First-principles data

crystal & symmetry & theory & remark & result & experiment \\
\hline
CaFe2O4 & #62 & r2SCAN+U & - & largest atomic moment 3.97 μB; magnetisation 0.00 T; lead of parallel spins over the best other order -96 meV per magnetic atom & ordered moment 4 μB (for Fe, 4.2 K) \\
PbFeBr4 & #12 & r2SCAN+rVV10 & - & largest atomic moment 3.55 μB; magnetisation 0.00 T; lead of parallel spins over the best other order -2 meV per magnetic atom & - \\
NiMn3Se4 & #31 & DFT (r2SCAN) & - & largest atomic moment 4.24 μB; magnetisation 0.18 T; lead of parallel spins over the best other order -18.8 meV per magnetic atom & - \\
hexagonal BaVSe3 & - & DFT (PBE) & - & largest atomic moment 1.11 μB; magnetisation 0.08 T; size of the spin polarisation at Fermi level 75 %; lead of parallel spins over the best other order 14 meV per magnetic atom & - \\
NaFeS2 & Cm & DFT (r2SCAN) & - & largest atomic moment 3.39 μB; magnetisation 0.00 T; lead of parallel spins over the best other order -445 meV per magnetic atom & - \\
cubic CsFeO2 & - & DFT (r2SCAN) & - & largest atomic moment 3.45 μB; magnetisation 0.00 T; lead of parallel spins over the best other order -554.9 meV per magnetic atom & CsFeO2 (Pbca): ordered moment 3.9 μB (for Fe, neutron powder diffraction) \\
ZnCoSe2 & #156 & DFT (r2SCAN) & - & largest atomic moment 2.34 μB; magnetisation 0.00 T; lead of parallel spins over the best other order -107 meV per magnetic atom & - \\
RbHfCl3 & #194 & DFT (r2SCAN) & - & largest atomic moment 0.34 μB; magnetisation 0.00 T; size of the spin polarisation at Fermi level 0.0 %; lead of parallel spins over the best other order -33 meV per magnetic atom & - \\
Mn4FeIr3 & #123 & DFT (r2SCAN) & the magnetic order is undecided & largest atomic moment 3.57 μB; magnetisation 0.29 T; size of the spin polarisation at Fermi level 24 %; lead of parallel spins over the best other order -201 meV per magnetic atom & - \\
NaFe2O3 & #3 & r2SCAN+U & - & largest atomic moment 3.86 μB; magnetisation 0.00 T; lead of parallel spins over the best other order -39 meV per magnetic atom & - \\
Ba2NiF6 & #139 & r2SCAN+rVV10 & - & largest atomic moment 1.66 μB; magnetisation 0.00 T; lead of parallel spins over the best other order -80 meV per magnetic atom & ordered moment 1.9 μB (tetragonal, for Ni, 4.2 K) \\
KCrAs2Se7 & #5 & DFT (r2SCAN) & - & largest atomic moment 2.84 μB; magnetisation 0.00 T; lead of parallel spins over the best other order -5 meV per magnetic atom & - \\